Crystal  Symmetry  Case  Theory  Result  observed
GaAlO3  R-3c  -  HSE06@PBE  theoretical smallest direct gap 4.516 eV  GaAlO3 (alloy, R-3c): band gap 6.45 eV (film, XPS energy-loss onset)
ordered Si0.5Ge0.5  P3m1  -  DFT-PBE  theoretical smallest direct gap 0.933 eV  -
PbAl2ZrO6  R32  on the lattice of BaAl2ZrO6  HSE06@PBE  theoretical smallest direct gap 4.363 eV  -
rutile FeF2  -  -  PBE0  theoretical smallest direct gap 4.690 eV; largest spin moment on one atom 3.726 μB  ordered moment 4.05 μB (rutile, powder, for Fe, neutron diffraction)
ordered Ge2.5Si0.5N4  Pm  +1% uniaxial strain along [010]  DFT (LDA)  theoretical smallest direct gap 2.541 eV  -
BaPbHf2O6  Pmm2  -  RPBE  theoretical smallest direct gap 3.834 eV  -
ordered Zr0.5Ti0.5O2  I-4m2  -  HSE03  theoretical smallest direct gap 3.810 eV  Zr0.5Ti0.5O2 (alloy, Pbcn): band gap 3.65 eV (diffuse reflectance at room temperature)
GaAl2Sb3  P3m1  -2.4% uniaxial strain along [0001]  GW (G0W0@PBE)  theoretical smallest direct gap 0.583 eV  -
KYSn2O6  Amm2  started as Cm  DFT-PBEsol  theoretical smallest direct gap 2.321 eV  -
KLaTi2O6  Amm2  -  DFT-HSE06  theoretical smallest direct gap 3.987 eV  -
InAlS3  R-3c  -  optB86b-vdW  theoretical smallest direct gap 1.318 eV  -
ordered Hf0.25Ti0.75O2  C2/m  -  HSE03  theoretical smallest direct gap 3.182 eV  -
Cu2GaAlO4  P-3m1  -  GW (G0W0@PBE)  theoretical smallest direct gap 3.524 eV  -
InCu7O4  C2/m  -3% biaxial strain in the (001) plane  HSE06+D3(BJ)  theoretical smallest direct gap 1.210 eV  -
Ca5Ga2As6  Pbam  -  HSE06@PBE  theoretical smallest direct gap 0.731 eV  -
BaCaTi2O6  Amm2  -1.5% biaxial strain in the (001) plane, other dimensions held  DFT-PBE  theoretical smallest direct gap 2.630 eV  -
BiScO3  R3c  -  DFT-HSE06  theoretical smallest direct gap 4.319 eV  -
In2Al3As4Sb  Cm  on the lattice of Ga2Al3As4Sb  PBE0  theoretical smallest direct gap 2.263 eV  -
clinopyroxene CaMgSi2O6  -  +2% biaxial strain in the (001) plane, other dimensions held  mBJ  theoretical smallest direct gap 7.119 eV  -
YTaO4  Cmmm  on the lattice of ScTaO4  DFT-PBEsol  theoretical smallest direct gap 2.934 eV  unstrained YTaO4 (C2/c): band gap 5.0 eV (transmittance)
C  Fd-3m  +0.5% biaxial strain in the (111) plane  GW (G0W0@PBE)  theoretical smallest direct gap 7.340 eV  unstrained C (diamond, Fd-3m): smallest direct gap 7.4 eV (single crystal, 300 K, type IIa, optical)
In2O3  P-3m1  -  LAK  theoretical smallest direct gap 1.321 eV  In2O3 (cubic, Ia-3): band gap 2.8 eV (direct)
CaZn2P2  P-3m1  -3% uniaxial strain along [0001], other dimensions held  DFT-PBEsol  theoretical smallest direct gap 0.825 eV  -
YNbO4  P21  -  HSE03  theoretical smallest direct gap 4.129 eV  YNbO4 (monoclinic fergusonite, C2/c): band gap 4.56 eV (powder, 300 K, diffuse reflectance)